Simulation summary

crystal	symmetry	system	theory	remark	result	expt.
FePO4	P-1	-	r²SCAN+U	-	formation energy -2.2 eV per atom	FePO4 (phase not stated): formation enthalpy = -299.6 kcal/mol (298 K)
ordered Ba1.5Sr0.5CuSe2	P3	-	r²SCAN	-	density 5.15 g/cm³; energy above competing phases 64 meV/atom; cohesive energy 4.43 eV/atom; states at Fermi level 0.05 per eV per atom	-
NiMo2O7	P21/c	-	r²SCAN+U+rVV10	-	largest atomic moment 1.67 μB; magnetisation 0.00 T; lead of parallel spins over the best other order -8 meV per magnetic atom	-
V2O5	P-62m	-	r²SCAN+rVV10	-	volume 15 Å³ per atom	V2O5 (Pmmn): volume = 12.91 Å³/atom (diffraction)
CBi2	P-3	-	r²SCAN+rVV10	-	formation energy 0.1 eV per atom	-
Ca7Ni13(10-13) surface	P-6m2	-	r²SCAN	-	surface energy 1.2 J/m²	-
Eu3Dy2Si3	P4/mbm	-	r²SCAN	-	volume 27 Å³ per atom	-
MoMnP	Pnma	-	r²SCAN	-	largest atomic moment 2.31 μB; magnetisation 0.00 T; size of the spin polarisation at Fermi level 0.00 %; lead of parallel spins over the best other order -78 meV per magnetic atom	-
BeSc2GaZrN5	P3m1	-	r²SCAN	-	volume 11 Å³ per atom	-
Li3YCo2Zr2N6	Cm	-	r²SCAN	-	density 5.27 g/cm³; energy above competing phases 132 meV/atom; cohesive energy 5.19 eV/atom	-
LuSc3Mo2N6	C222	-	HSE06	-	calculated band gap 1.1 eV	-
WNiRu	P-6m2	-	r²SCAN	-	density 14.39 g/cm³	-
LiZr2S3	P6322	-	r²SCAN	-	net magnetic moment 0.0 μB per atom	-
TiTa7Fe4Ir6Sn8	Pmm2	-	r²SCAN	-	volume 18 Å³ per atom	-
MgMnCo3Ge(10-10) surface	P63mc	-	r²SCAN+rVV10	-	work function 4.5 eV	-
YNiSi	P-6m2	-	r²SCAN	-	density 5.36 g/cm³; energy above competing phases 23 meV/atom; cohesive energy 5.30 eV/atom; states at Fermi level 0.80 per eV per atom	-
Mo2PN4	R-3m	-	r²SCAN+rVV10	the magnetic order is undecided	largest atomic moment 0.61 μB; magnetisation 0.00 T; size of the spin polarisation at Fermi level 0.00 %; lead of parallel spins over the best other order -2.8 meV per magnetic atom	-
In2TeSe2	I41md	-	r²SCAN+rVV10	-	shear modulus 12 GPa; Young's modulus 29 GPa	-
Li2CuNbS4(001) surface	I-4	-	r²SCAN	may be polar	surface energy 0.9 J/m²	-
Y2Zr4O11	C2/m	-	r²SCAN	-	density 5.74 g/cm³; energy above competing phases 29 meV/atom; cohesive energy 7.44 eV/atom	Zr0.8Y0.4O2.2 (alloy, cubic, Fm-3m): density = 5.75 g/cm³ (single crystal, 298 K)
Mo3O4F4	P3m1	-	r²SCAN+rVV10	-	volume 13 Å³ per atom	-
Sr2HfS4	Pbam	-	r²SCAN+rVV10	-	formation energy -2.2 eV per atom	-
Sc3Se3S	Cm	-	r²SCAN+rVV10	-	density 4.36 g/cm³; energy above competing phases 11 meV/atom; cohesive energy 5.44 eV/atom; states at Fermi level 0.33 per eV per atom	-
Cu2SnTaTe5	P1	-	r²SCAN+rVV10	-	volume 29 Å³ per atom	-
K2CuO2	Immm	-	HSE06	-	calculated least direct gap 3.31 eV; density 3.73 g/cm³; energy above competing phases 65 meV/atom	-
YBC	Cmcm	-	r²SCAN+rVV10	-	volume 13 Å³ per atom	-
ordered MgTe0.25Se0.75	R3m	-	HSE06	-	calculated band gap 2.5 eV	-
Ti6Al2N	I4/mmm	-	r²SCAN	the magnetic order is undecided	largest atomic moment 0.10 μB; magnetisation 0.06 T; size of the spin polarisation at Fermi level 48 %; lead of parallel spins over the best other order 0.0 meV per magnetic atom	-
BiInSe3	P1	spin-paired calculation	r²SCAN+rVV10	-	volume 28 Å³ per atom	-
TiSnO2	P2/m	-	r²SCAN+U+rVV10	-	volume 15 Å³ per atom	-
ordered AuCd0.5Zn0.5	Fm-3m	-	r²SCAN+rVV10	-	volume 17 Å³ per atom	-
NiGa3O3	C2/m	-	r²SCAN	-	net magnetic moment 0.0 μB per atom	-